1. HfZr3O8 in P-42m, No. 111: LDA calculated min. direct gap 4.121 eV
2. Mg3HgO4 in Cmmm, No. 65, biaxial ε_∥ = -1.5%, (100) plane: PET-OMAD-S (machine-learned potential) volume per atom 11 Å³/atom
3. InBPAs in Pmm2, No. 25: r2SCAN softest optical mode frequency at q = 0 (negative if unstable) 90.28 1/cm
4. ZrSiC2 in P3m1, No. 156, biaxial ε_∥ = -1.6%, (0001) plane: PBEsol directional harmonic mean hole mass ⟨1/m_h*⟩⁻¹ 0.958 m_0, E_strain 7.245 meV per atom, direction-averaged in-plane stress σ_ip (positive for tension) -5.696 GPa
5. scheelite-type strontium tungstate, pressurized to 2.5 GPa: PBEsol (remark: doubtful) directional harmonic mean hole mass ⟨1/m_h*⟩⁻¹ 2.336 m_0
6. beta-yttrium disilicate: PET-OMAD-S (machine-learned potential) B_0 141 GPa [experimental value: Y2Si2O7 (γ, P21/c): bulk modulus = 112 GPa (ceramic)]
7. HfZrTi2Si4 in Pm, No. 6: PBE volume per atom 16 Å³/atom
8. TiSi (titanium monosilicide) in Cmmm, No. 65, biaxial ε_∥ = +1.5%, (001) plane: LDA lattice parameter a 3.641 angstrom, lattice parameter b 4.148 angstrom, lattice constant c 3.716 angstrom, crystallographic density D_x 4.494 g/cm³, avg. NN distance r_NN 2.601 angstrom, minimum distance from Si to its nearest neighbors 2.601 angstrom [experimental value: unstrained TiSi (orthorhombic, Pnma): density = 4.24 g/cm³]
9. La2Ru3Fe3Si4 in P2/m, No. 10: PBEsol lattice parameter a 5.281 angstrom, lattice parameter b 7.211 angstrom, lattice constant c 5.435 angstrom, crystallographic density D_x 7.763 g/cm³, avg. NN distance r_NN 2.480 angstrom, conventional-cell β 117.2 degrees
10. wurtzite indium nitride in P63mc, No. 186, biaxial ε_∥ = -0.75%, (11-20) plane: GFN1-xTB (tight binding) E_strain 0.785 meV per atom, direction-averaged in-plane stress σ_ip (positive for tension) -0.980 GPa
11. fluorite-type PtSn2, biaxial ε_∥ = -2.4%, (001) plane: LDA volume per atom 21 Å³/atom [experimental value: unstrained PtSn2 (Fm-3m): volume = 22.19 Å³/atom (diffraction)]
12. CaMg14Ta in P-6m2, No. 187: LDA heat of formation 0.1 eV/atom
13. GeZrSi2O8 in I-4: PBE volume per atom 10 Å³/atom
14. tellurium-I, biaxial ε_∥ = -2.25%, (0001) plane: vdW-DF2 (remark: doubtful: it relaxed to a cell whose proportions differ from the given one's by over 8%) volume per atom 40 Å³/atom [experimental value: unstrained Te (P3121): volume = 34.00 Å³/atom (diffraction)]
15. Ge5C in P3m1, No. 156: LDA (remark: doubtful: it includes the strain energy of another functional's geometry) heat of formation 0.4 eV/atom
16. PbZnSSe in R3m, No. 160: PBEsol effective mass of electrons 0.46 m_0